Crystal & Space group & Case & Method & Remark & Result & measured \\
\hline
Y3CoO & P4/mbm & - & hybrid DFT (HSE06) & - & density of states N(E) averaged over approximately E$_{F}$ ± 0.2 eV 0.470 states/eV per atom & - \\
SrAg$_{4}$Ge$_{3}$ & P4/mmm & - & LAK & - & density of states N(E) averaged over approximately E$_{F}$ ± 0.2 eV 0.345 states/eV per atom & - \\
FeSi2 & Fm-3m & +1% biaxial strain in the (111) plane & DFT (PBEsol) & - & density of states N(E) averaged over approximately E$_{F}$ ± 0.2 eV 0.871 states/eV per atom; average v$_{F}$ 4.022 10⁵ m/s; E(ε) − E(0) 1.564 meV per atom; mean in-plane normal stress in the tension-positive convention 2.033 GPa & - \\
Ta$_{2}$Ru & C2/m & +1.2% uniaxial strain parallel to [100] & DFT (PBEsol) & - & density of states N(E) averaged over approximately E$_{F}$ ± 0.2 eV 0.693 states/eV per atom; E(ε) − E(0) 1.306 meV per atom; axial stress under uniaxial loading (tensile positive) 2.188 GPa & - \\
Nb$_{3}$W$_{3}$Ga$_{2}$ & R32 & biaxial ε$_{∥}$ = +1.5%, (11$\bar{2}$0) plane & DFT (r2SCAN) & - & density of states N(E) averaged over approximately E$_{F}$ ± 0.2 eV 0.971 states/eV per atom & - \\
Mn$_{5}$Hg & Cmmm & - & DFT (PBEsol) & - & density of states N(E) averaged over approximately E$_{F}$ ± 0.2 eV 0.971 states/eV per atom; spin polarisation near the Fermi level 12.98 %; Hill shear modulus 98.37 GPa; aggregate Young's modulus Y (VRH) 250.5 GPa; maximum local spin moment 3.280 μB; VRH Poisson's ratio 0.273 & - \\
IrAg2Ni & I4/mmm & - & OFR2 & doubtful: the average over energy may be far from the value at the Fermi level itself, and can even change the other way & density of states N(E) averaged over approximately E$_{F}$ ± 0.2 eV 1.528 states/eV per atom & - \\
rhombohedral vanadium(III) oxide & - & [0001], [11$\bar{2}$0] shear strain component = +2.25% & optB88-vdW & - & density of states N(E) averaged over approximately E$_{F}$ ± 0.2 eV 0.880 states/eV per atom; spin polarisation near the Fermi level 67.59 %; maximum local spin moment 1.810 μB & unstrained V2O3 (R-3c): ordered moment 1.2 μB (for V) \\
CrTi3C2N2 & P3m1 & - & DFT (PBEsol) & - & density of states N(E) averaged over approximately E$_{F}$ ± 0.2 eV 0.526 states/eV per atom; Hill shear modulus 141.6 GPa; aggregate Young's modulus Y (VRH) 363.3 GPa; elastic tensor component C$_{11}$ 483.0 GPa; elastic tensor component C$_{12}$ 138.0 GPa; elastic tensor component C$_{13}$ 157.0 GPa & - \\
Hf2Ti2MoIr3 & I-4m2 & +1% biaxial strain in the (001) plane & SCAN+rVV10 & doubtful: the average over energy may be far from the value at the Fermi level itself, and can even change the other way & density of states N(E) averaged over approximately E$_{F}$ ± 0.2 eV 0.412 states/eV per atom & - \\
TiNbZn$_{4}$ & F$\bar{4}$3m & biaxial ε$_{∥}$ = -4.5%, (001) plane & DFT (r2SCAN) & - & density of states N(E) averaged over approximately E$_{F}$ ± 0.2 eV 0.883 states/eV per atom; E(ε) − E(0) 56.85 meV per atom; mean in-plane normal stress in the tension-positive convention -14.47 GPa & - \\
Ti$_{2}$V$_{3}$Rh & R$\bar{3}$m & - & AM05 & - & density of states N(E) averaged over approximately E$_{F}$ ± 0.2 eV 0.672 states/eV per atom & - \\
Fe$_{6}$Co & R$\bar{3}$m & under 3 GPa pressure & DFT (r2SCAN) & - & density of states N(E) averaged over approximately E$_{F}$ ± 0.2 eV 0.561 states/eV per atom; spin polarisation near the Fermi level -55.82 %; maximum local spin moment 2.858 μB; atomic orbital magnetic moment (most magnetic element) 0.042 μB & - \\
FeIr$_{4}$In$_{3}$ & P4/mmm & biaxial ε$_{∥}$ = -1.2%, (001) plane & DFT (r2SCAN) & - & density of states N(E) averaged over approximately E$_{F}$ ± 0.2 eV 0.353 states/eV per atom; spin polarisation near the Fermi level -23.92 %; maximum local spin moment 3.489 μB; atomic orbital magnetic moment (most magnetic element) 0.109 μB; E(ε) − E(0) 2.534 meV per atom; mean in-plane normal stress in the tension-positive convention -2.154 GPa & - \\
CrMoIr$_{2}$ & P2/m & - & OFR2 & - & density of states N(E) averaged over approximately E$_{F}$ ± 0.2 eV 0.805 states/eV per atom & - \\
InAl$_{3}$N$_{3}$Sb & Cm & - & WC & - & density of states N(E) averaged over approximately E$_{F}$ ± 0.2 eV 0.235 states/eV per atom & - \\
Au$_{2}$Ag$_{3}$ & R$\bar{3}$m & - & DFT (r2SCAN) & - & density of states N(E) averaged over approximately E$_{F}$ ± 0.2 eV 0.256 states/eV per atom & - \\
CoNi & R$\bar{3}$m & - & DFT (r2SCAN) & - & density of states N(E) averaged over approximately E$_{F}$ ± 0.2 eV 1.018 states/eV per atom; average v$_{F}$ 3.773 10⁵ m/s; spin polarisation near the Fermi level -74.12 %; maximum local spin moment 1.944 μB; energy difference ΔE with respect to the P4/nmm phase 12.82 meV per atom & CoNi (alloy, Fm-3m): ordered moment 1.8 μB (for Co, neutron diffuse scattering) \\
V$_{4}$RhPt & F$\bar{4}$3m & - & DFT (PBEsol) & - & density of states N(E) averaged over approximately E$_{F}$ ± 0.2 eV 0.933 states/eV per atom & - \\
CaLaRh$_{4}$Ge$_{4}$ & P4/mmm & - & DFT (PBEsol) & - & density of states N(E) averaged over approximately E$_{F}$ ± 0.2 eV 0.446 states/eV per atom; Hill shear modulus 66.15 GPa; aggregate Young's modulus Y (VRH) 168.6 GPa; elastic tensor component C$_{11}$ 208.7 GPa; elastic tensor component C$_{12}$ 96.00 GPa; elastic tensor component C$_{13}$ 84.03 GPa & - \\
Zr$_{3}$AlC & Pm$\bar{3}$m & biaxial ε$_{∥}$ = +1%, (001) plane & LAK & - & density of states N(E) averaged over approximately E$_{F}$ ± 0.2 eV 0.423 states/eV per atom & - \\
Cu$_{2}$CdGeSe$_{2}$Te$_{2}$ & Fmm2 & -0.8% uniaxial strain parallel to [100] & DFT (PBEsol) & - & density of states N(E) averaged over approximately E$_{F}$ ± 0.2 eV 0.064 states/eV per atom; E(ε) − E(0) 0.318 meV per atom; axial stress under uniaxial loading (tensile positive) -0.487 GPa & - \\
ZnInPO & Pmc2$_{1}$ & -1.5% uniaxial strain parallel to [100] & DFT (PBEsol) & - & density of states N(E) averaged over approximately E$_{F}$ ± 0.2 eV 0.091 states/eV per atom; E(ε) − E(0) 1.175 meV per atom; axial stress under uniaxial loading (tensile positive) -1.374 GPa & - \\
Ba2BiVN4 & P4mm & - & DFT (r2SCAN) & - & density of states N(E) averaged over approximately E$_{F}$ ± 0.2 eV 0.157 states/eV per atom & - \\